{"formula": "Pb₂Cu(BO₃)₂", "sg": "P2₁/c, No. 14", "xc": "r²SCAN+U", "Bader partial charge averaged over Pb sites [e]": 1.44, "Bader partial charge averaged over Cu sites [e]": 1.21, "Bader partial charge averaged over B sites [e]": 2.40, "Bader partial charge averaged over O sites [e]": -1.48}
{"formula": "vanadium(III) phosphate (VPO₄)", "sg": "P6₃mc, No. 186", "lab value": "VPO4 (Cmcm): ordered moment 0.8 μB (for V, at 2 K, by neutron diffraction, on a powder)", "xc": "HSE06", "largest magnitude of the magnetisation integrated over one V-centred atomic sphere [μ_B]": 1.46}
{"formula": "Sr₄Mg₃Al", "sg": "P4/mmm, No. 123", "xc": "r2SCAN", "spectral reflectance R(λ) at 450 nm [%]": 58, "spectral reflectance R(λ) at 550 nm [%]": 63, "spectral reflectance R(λ) at 633 nm [%]": 55, "spectral reflectance R(λ) at 650 nm [%]": 54}
{"formula": "Ba2PtAu", "sg": "Amm2", "xc": "r2SCAN", "average interband contribution to Im(ε) in the 800–2500 nm range": 6.9}
{"formula": "DyPt₂Ge₂", "sg": "P4/nmm, No. 129", "xc": "r2SCAN", "elastic modulus c11 [GPa]": 178, "elastic modulus c12 [GPa]": 107, "elastic modulus c13 [GPa]": 143, "elastic modulus c33 [GPa]": 181, "elastic modulus c44 [GPa]": 36.4, "elastic modulus c66 [GPa]": 4.0}
{"formula": "AuSbAs", "sg": "P213", "xc": "r2SCAN", "formation energy per atom [eV/atom]": -0.02}
{"formula": "TlSnSbO₆", "sg": "P4₂nm, No. 102", "xc": "r2SCAN", "ratio of bulk modulus to shear modulus": 2.45, "longitudinal sound velocity [km s⁻¹]": 6.01, "speed of sound (transverse waves) [km s⁻¹]": 3.09, "average sound speed v_avg [km s⁻¹]": 3.46, "θ_Debye [K]": 442, "κ_min [W m⁻¹ K⁻¹]": 1.2}
{"formula": "FeRh5Ir6", "sg": "Immm", "xc": "r2SCAN", "abs(m_spin) on Fe (SOC) [μ_B]": 3.20, "abs(m_spin) on Rh (SOC) [μ_B]": 0.11}